Q: What does GGA-PBEsol give for trigonal ordered Mg0.25Zn0.75S0.5Se0.5 [P3m1, No. 156] (+2% uniaxial strain along [1-100])?
A: The average electron effective mass is 0.15 mₑ.

Q: What does GFN1-xTB (tight binding) give for W3MoSe8 [P-6m2] (-0.5% biaxial strain in the (0001) plane)?
A: The mean atomic volume is 18.9 Å^3/atom.

Task: estimate the LDA result for trigonal C2SiW [P3m1, No. 156] (+0.5% biaxial strain in the (0001) plane) (remark: doubtful: the average over energy may be far from the value at the Fermi level itself, and can even change the other way).
Answer: DOS near E_F (about ±0.2 eV) 0.348 states/eV per atom

Q: What does r²SCAN give for Pb5SSe4 [Immm] (+3.6% uniaxial strain along [001], other dimensions held)?
A: The average electron effective mass is 0.16 mₑ.

Task: estimate the AM05 result for delta′-NbN [P63/mmc].
Answer: DOS near E_F (about ±0.2 eV) 0.314 states/eV per atom

Task: estimate the PET-OMAD-S (machine-learned potential) result for HfTi2W3N6 [P3m1] (+2% biaxial strain in the (0001) plane).
Answer: strain-induced change in total energy 12.41 meV/atom and half-trace of the in-plane stress tensor (compression negative) 9.466 GPa

Task: estimate the GW (G0W0@PBEsol) result for orthorhombic Al2As3In [Imm2, No. 44].
Answer: theoretical energy band gap 1.61 eV

Task: estimate the PBE+U result for orthorhombic CoFe3O16Sb8 [C222, No. 21].
Answer: largest atomic spin magnetic moment 3.740 μB

Task: estimate the LDA result for monoclinic ordered InP0.5As0.25Sb0.25 [Pm, No. 6] (remark: doubtful: it includes the strain energy of another functional's geometry).
Answer: E_form -0.14 eV per atom

Task: estimate the PET-OMAD-S (machine-learned potential) result for orthorhombic As2Ca2OSr2 [Cmm2, No. 35] (+2% biaxial strain in the (100) plane).
Answer: strain-induced change in total energy 6.476 meV/atom and half-trace of the in-plane stress tensor (compression negative) 2.051 GPa

Q: What does r²SCAN give for monoclinic ordered Sb0.5As2.5Ga2 [Cm, No. 8]?
A: The DOS near E_F (about ±0.2 eV) is 0.071 states/eV per atom.

Q: What does GGA-PBEsol give for B2 CaCd [Pm-3m]?
A: The DOS near E_F (about ±0.2 eV) is 0.642 states/eV per atom.

Task: estimate the LDA result for rhombohedral C2CaK2O6 [R-3m, No. 166].
Answer: reciprocal of the direction-averaged inverse hole effective mass 2.014 mₑ

Q: What does GGA-PBE give for tetragonal CaHMgN [I-4m2, No. 119]?
A: The mean atomic volume is 13.5 Å^3/atom.

Q: What does GGA-PBE give for orthorhombic Au2Cu2In3Sn [Pmm2, No. 25]?
A: The lattice parameter a is 3.717 Å, the b is 4.214 Å, the unit-cell parameter c is 10.37 Å, the ρ_calc is 10.06 g cm⁻³ and the mean nearest-neighbour (NN) spacing is 2.745 Å.

Q: What does GGA-PBEsol give for Sb2Se8I [I422] (remark: doubtful: it includes the strain energy of another functional's geometry)?
A: The E_form is 0.04 eV per atom.

Task: estimate the LDA result for alpha-cristobalite GeO2 [P41212].
Answer: mean atomic volume 13.7 Å^3/atom
Experiment gives GeO2 (P42/mnm) a volume of 9.23 Å³/atom (diffraction).

Task: estimate the r²SCAN result for CrSi2 [P6422] (+1.2% uniaxial strain along [0001]).
Answer: mean atomic volume 11.7 Å^3/atom
As measured, unstrained CrSi2 (P6422) has a volume of 12.02 Å³/atom (diffraction).

Q: What does GGA-PBE give for monoclinic WO3 [P21/c]?
A: The theoretical energy band gap is 1.39 eV.
Measurements on it find a band gap of 2.62 eV.

Task: estimate the HSEsol result for an isolated sheet of GaSe (-0.8% uniaxial strain along a shortest lattice vector).
Answer: theoretical lowest direct bandgap 3.178 eV

Task: estimate the GGA-PBE result for CuAu-ordered Al0.5Ga0.5As (remark: doubtful).
Answer: ε_∞ (isotropic average) 11.98 and long-wavelength refractive index n_∞ averaged over polarisation directions 3.461

Task: estimate the PBE+D3(BJ) result for SnSi3C2Ge2 [Cmm2] (at 7.5 GPa).
Answer: DOS near E_F (about ±0.2 eV) 0.198 states/eV per atom

Q: What does AM05 give for tetragonal ordered Mg0.5Zn0.5SnO2 [P4mm, No. 99]?
A: The theoretical energy band gap is 1.27 eV.

Task: estimate the PBE+U result for trigonal CrF18Li6Ti2 [P-3m1, No. 164].
Answer: lattice parameter a 8.711 Å and unit-cell parameter c 4.545 Å

Task: estimate the GGA-PBEsol result for cubic EuTe [Fm-3m, No. 225] (-2% uniaxial strain along [111]).
Answer: lattice parameter a 6.359 Å, ρ_calc 7.224 g cm⁻³, mean nearest-neighbour (NN) spacing 3.180 Å, shortest Eu–neighbor distance in the first coordination shell 3.180 Å, maximum first-shell bond length around europium 3.180 Å and mean transverse strain ε_trans 0.667 %
As measured, unstrained EuTe (Fm-3m) has a = 6.598 Å and a density of 6.48 g/cm³.

Q: What does PBE+D4 give for orthorhombic OP2Si2 [Cmc21, No. 36]?
A: The reciprocal of the direction-averaged inverse hole effective mass is 0.630 mₑ.

Q: What does PBE+D3(BJ) give for GaBNP [P-6m2]?
A: The lattice parameter a is 3.199 Å, the unit-cell parameter c is 6.715 Å, the ρ_calc is 3.502 g cm⁻³, the mean nearest-neighbour (NN) spacing is 1.847 Å, the shortest P–neighbor distance in the first coordination shell is 1.847 Å and the maximum first-shell bond length around phosphorus is 1.847 Å.

Q: What does PW91 give for an isolated sheet of O2Pt (-0.8% biaxial strain in its plane) (remark: without LO-TO splitting)?
A: The maximum zone-center phonon frequency (no LO-TO splitting) is 575 cm⁻¹.

Task: estimate the GLLB-SC result for cubic BIn3P4 [P-43m, No. 215] (at 2 GPa).
Answer: reciprocal of the direction-averaged inverse hole effective mass 0.493 mₑ

Task: estimate the r²SCAN result for NiCoN2Cl2 [Amm2] (remark: not the ground state; doubtful: it includes the strain energy of another functional's geometry).
Answer: E_form 0.28 eV per atom

Task: estimate the GGA-PBE result for orthorhombic Al4Cu2NiPt [Pmmm, No. 47].
Answer: E_form -0.50 eV per atom

Q: What does LDA give for monoclinic CrO2Pd [C2/m, No. 12] (+1.5% uniaxial strain along [010])?
A: The mean atomic volume is 10.4 Å^3/atom.